Simulation summary

r2SCAN predicts that the (11-26) surface of Sr3Rh2O9 (R-3c) has a specific surface energy of 0.69 J m-2.
r²SCAN, against HSE06's band edges gives Al substituting for Be (Al_Be) in Na3Li3BeS4 (P63mc) a donor ionisation energy (E_C − E_D) of 1.12 eV and an ionisation energy of the defect's deepest level with respect to the closer band edge of 1.12 eV.
r²SCAN+rVV10 predicts that the (110) surface of Sc5Se6S2 (P4332) has a specific surface energy of 0.66 J m-2.
r²SCAN+rVV10 gives MgZn2Cl6 (Pmmn) a density ρ of 2.79 g cm⁻³, an energy above the lowest-energy combination of other phases of 45 meV/atom and an E_coh of 3.10 eV/atom.
PBEsol gives HfTa2B6 (P6/mmm) a net spin moment of 0.00 μ_B/atom.
r2SCAN gives La2Co5Ga2(0001) (R-3m) a vacuum work function of 2.24 eV.
r²SCAN+rVV10 gives X2-Lu2SiO5 (C2/c) a degree of elongation of the equilibrium particle shape of 1.12, a flatness of the Wulff polyhedron of 1.11, a fractional area of the dominant set of symmetry-equivalent faces on the Wulff polyhedron of 20 %, a weighted surface energy of the Wulff shape of 1.49 J m-2, a formation energy of a 5 nm nanoparticle of -3.519 eV/atom and a particle sphericity from the Wulff construction of 0.92.
the study of a defect in DD-RSH-CAM (with r²SCAN's lattice and size correction) predicts that interstitial H in Mg5In2Ga4O8(PO4)4 (C2/m) has a DD-RSH-CAM donor ionization energy of 0.83 eV, a DD-RSH-CAM acceptor ionisation energy of the defect, measured from the valence band edge of 6.23 eV, a DD-RSH-CAM depth of the defect's deepest level from the nearer band edge of 0.83 eV and a DD-RSH-CAM formation energy of H_i⁺ at the VBM referenced to H2 gas of -4.51 eV.
r2SCAN predicts that BiMgTaO6 (P42nm) has a G of 82 GPa and an elastic modulus of 211 GPa.
r2SCAN gives LiSm2SbO6 (P21/c) a density ρ of 7.14 g cm⁻³ and an energy above the lowest-energy combination of other phases of 4 meV/atom.
r2SCAN predicts that SrTa2O6 (P4/mmm) has a net spin moment of 0.00 μ_B/atom.
r2SCAN gives SrLa8Zr7N16 (P1) a formation energy of -1.68 eV/atom.
HSE06 gives PrTaO4 (P21/c) (remark: 4f levels left out) a calculated direct band gap of 5.29 eV.
r2SCAN gives YPd5Hg2(001) (I4/mmm) a vacuum work function of 4.52 eV.
r2SCAN gives Sc6Hf3C6Sb2 (P-31m) a density ρ of 6.57 g cm⁻³, an energy above the lowest-energy combination of other phases of 30 meV/atom, an E_coh of 6.43 eV/atom and a total DOS at the Fermi energy of 0.22 per eV per atom.
r²SCAN+rVV10 gives SrCu2O2 (I41/amd) a formation energy of -1.55 eV/atom.
r²SCAN+rVV10 gives CuBS2 (Pmc21) a density ρ of 4.11 g cm⁻³ and an E_coh of 4.57 eV/atom.
r2SCAN predicts that SrGeN2 (P21/c) has a G of 33 GPa and an elastic modulus of 88 GPa.
r²SCAN+rVV10 predicts that CsIn2Te4 (C2/m) has a mean atomic volume of 42.4 Å3/atom.
r2SCAN gives VW12Pb (I4/mmm) a density ρ of 17.47 g cm⁻³, an energy above the lowest-energy combination of other phases of 65 meV/atom, an E_coh of 7.33 eV/atom and a total DOS at the Fermi energy of 0.41 per eV per atom.
DD-RSH-CAM with spin-orbit coupling predicts that BiB3O6 (C2) has a calculated electronic band gap of 6.30 eV. As measured, it has a band gap of 4.55 eV (single crystal).
r²SCAN+rVV10 gives Y5SnTe4 (I4/m) a density ρ of 6.10 g cm⁻³, an energy above the lowest-energy combination of other phases of 4 meV/atom, an E_coh of 5.00 eV/atom and a total DOS at the Fermi energy of 0.44 per eV per atom.
r²SCAN+rVV10 gives AgBeAlTe3 (P21) a mean atomic volume of 27.4 Å3/atom.
r2SCAN gives Li2Sc6Sb3Te6 (C2/m) a G of 23 GPa and an elastic modulus of 57 GPa.